Calculated properties

When a substitutional Bi impurity at the Mg site (BiMg) (site 1 of 4) in ZnMg7S8 [Cmmm] (1/21 substitution) is calculated with r²SCAN+rVV10 (remark: doubtful: it includes the strain energy of another functional's geometry), the substitution energy is 4.9 eV. We ran DFT (PBEsol) on a two-dimensional crystal of GaTe and found that its cell parameter a is 4.053 Å and its thickness d from the bottommost to the topmost atom is 4.988 Å. When CsMgBr3 [R-3m] is calculated with r2SCAN meta-GGA, the crystal density is 4.055 g/cm³, the ⟨dNN⟩ is 2.904 Å, the cell parameter a is 7.667 Å, the cell length c is 28.74 Å and the Br–neighbour distance averaged over the 2 closest atoms is 2.674 Å. When In3AlNSb3 [R3m] (with +1.2% equibiaxial strain parallel to (0001) in the ordered crystal's frame) is calculated with RPBE, the theoretical gap between the highest occupied and lowest unoccupied levels is 0.000 eV. We ran DFT (PBEsol) on the neutral Si vacancy (VSi) in sinoite (Si2N2O) (30-atom supercell) and found that its total spin magnetic moment of the cell is 4 μB and its maximum site-projected spin moment is 0.572 μB. When a neutral Mo-on-Nb antisite defect (MoNb) in MoW2Nb2 [I4/mmm] (25-atom supercell) is calculated with r2SCAN meta-GGA, the D(E) averaged from about 0.4 eV below to about 0.4 eV above EF is 0.478 states/eV per atom. We ran DFT (PBEsol) on a (100)-oriented GaMnNi2 surface [I4/mmm] (film 5.6 angstroms in thickness) and found that its D(E) averaged from about 0.2 eV below to about 0.2 eV above EF is 0.673 states/eV per atom, its spin polarization near the Fermi level is -29.57 % and its maximum site-projected spin moment is 3.660 μB. We ran MACE-MPA-0 (machine-learned potential) on Ga4InSb5 [Cm] and found that its bulk modulus K is 47 GPa. We ran SevenNet-l3i5 (machine-learned potential) on a (010)-oriented TiGeO4 surface [Cmmm] (film 16.3 angstroms in thickness) and found that its surface energy per unit area is 0.9 J m-2. When Hf6W6BiSb3 [R3] is calculated with AM05, the theoretical energy gap is 0.0 eV. When a (010)-oriented beta-TaNO surface [P21/c] (film 10.1 angstroms in thickness) is calculated with DFT (PBE), the VBM depth below vacuum is 3.2 eV. We ran DFT (PBEsol) on InGa2PAs2 [I-4m2] and found that its volume is 23 Å³/atom. We ran DFT (PBEsol) on a (11-20)-oriented AlGaP2 surface [R3m] (film 7.7 angstroms in thickness) and found that its ⟨dNN⟩ is 2.332 Å, its height difference between the highest and lowest nuclei in the film is 6.239 Å and its shortest interatomic distance is 2.319 Å. We ran DFT-LDA on Y2C2IBr [Cm] (remark: doubtful: it includes the strain energy of another functional's geometry) and found that its formation energy from the elements is -1.2 eV per atom. We ran DFT (PBE) on a neutral Pd vacancy in PdCrO2 [R-3m] (28-atom cell) (remark: not the ground state) and found that its D(E) averaged from about 0.4 eV below to about 0.4 eV above EF is 0.467 states/eV per atom, its spin polarization near the Fermi level is 45.61 %, its total spin magnetic moment of the cell is 19.25 μB and its maximum site-projected spin moment is 2.742 μB. When a (110)-oriented InCdNiLi surface [F-43m] (film 6.8 angstroms in thickness) is calculated with DFT (PBEsol), the WF is 4.1 eV. We ran rev-vdW-DF2 on α-GeSe and found that its cell parameter a is 11.12 Å, its b is 3.902 Å, its cell length c is 4.361 Å, its crystal density is 5.324 g/cm³, its ⟨dNN⟩ is 2.577 Å and its mean interlayer distance is 5.558 Å. In the lab, it shows a = 4.44, b = 3.86, c = 10.81 Å (orthorhombic layered, on the paper's own axes) and a density of 5.6 g/cm³ (orthorhombic, 298 K). When the (0001) surface of h-MgO [P63/mmc] (12.7 Å film) is calculated with revPBE+D3, the CBM depth below vacuum is 1.9 eV. Experiment gives MgO (Fm-3m) an electron affinity of 1 eV. When MoWS4 [P-6m2] is calculated with r²SCAN0, the theoretical widest gap in the density of states around EF is 2.321 eV and the theoretical gap between the highest occupied and lowest unoccupied levels is 2.321 eV. In the lab, MoWS4 (alloy, P63/mmc) shows a band gap of 1.4 eV (photoluminescence at ambient conditions). We ran DFT (PBEsol) on a neutral Hf-on-Zr antisite defect (HfZr) (site 1 of 2) in Zr3HfO8 [Amm2] (24-atom supercell) and found that its average displacement of first-nearest-neighbor atoms away from the defect site is -0.019 Å and its largest host-atom relaxation distance is 0.020 Å. When a neutral Cu self-interstitial (Cu_i) in Cu [I4/mmm] (referenced to the elemental phases, 27 atoms per supercell, biaxial ε∥ = -0.8% in (001)) is calculated with DFT (PBE) (remark: doubtful), the formation energy E_f is 4.5 eV. We ran DFT (PBEsol) on PbHgTi4C2 [P-6m2] and found that its cell parameter a is 3.136 Å, its cell length c is 13.88 Å, its crystal density is 8.757 g/cm³, its ⟨dNN⟩ is 2.334 Å and its shortest interatomic distance is 2.118 Å. We ran r2SCAN meta-GGA on the (100) surface of SrBiO2I [Cmcm] (11.7 Å film) and found that its CBM depth below vacuum is 4.2 eV. When a substitutional Zr impurity at the Sc site (ZrSc) in BiScO3 [R3c] (1/6 substitution) is calculated with r2SCAN meta-GGA, the substitution energy is 1.5 eV. We ran PBE+D3(BJ) on a two-dimensional crystal of GaInSe2 [P3m1] (number of layers: 1) and found that its energy of cleavage is 0.3 J m-2. When AlIn2As3 [I-4m2] is calculated with DFT (PBE), the cell parameter a is 4.261 Å and the cell length c is 18.11 Å. When a (110)-oriented zinc-blende CdO surface (film 5.4 angstroms in thickness) is calculated with DFT (PBE), the CBM depth below vacuum is 4.7 eV. When a two-dimensional crystal of TiNiCdTe4 [R3m] (layer count 2) is calculated with rev-vdW-DF2, the ⟨dNN⟩ is 2.744 Å, the thickness d from the bottommost to the topmost atom is 24.57 Å and the mean interlayer distance is 13.87 Å. We ran DFT (PBEsol) on the neutral Cs vacancy (VCs) in LuCsS2 [P63/mmc] (32-atom supercell) and found that its average displacement of first-nearest-neighbor atoms away from the defect site is 0.033 Å and its largest host-atom relaxation distance is 0.038 Å. We ran PBE0@PBE on the neutral Cd vacancy (VCd) in a sheet of BiCdO2Cl (20-atom supercell) (remark: doubtful) and found that its theoretical widest gap in the density of states around EF is 2.680 eV. When PdTiGe [P-62m] is calculated with DFT (PBE), the D(E) averaged from about 0.2 eV below to about 0.2 eV above EF is 0.472 states/eV per atom. We ran DFT (PBE) on a (100)-oriented Al2InP3 surface [Cmc21] (film 17.9 angstroms in thickness) and found that its VBM depth below vacuum is 5.6 eV.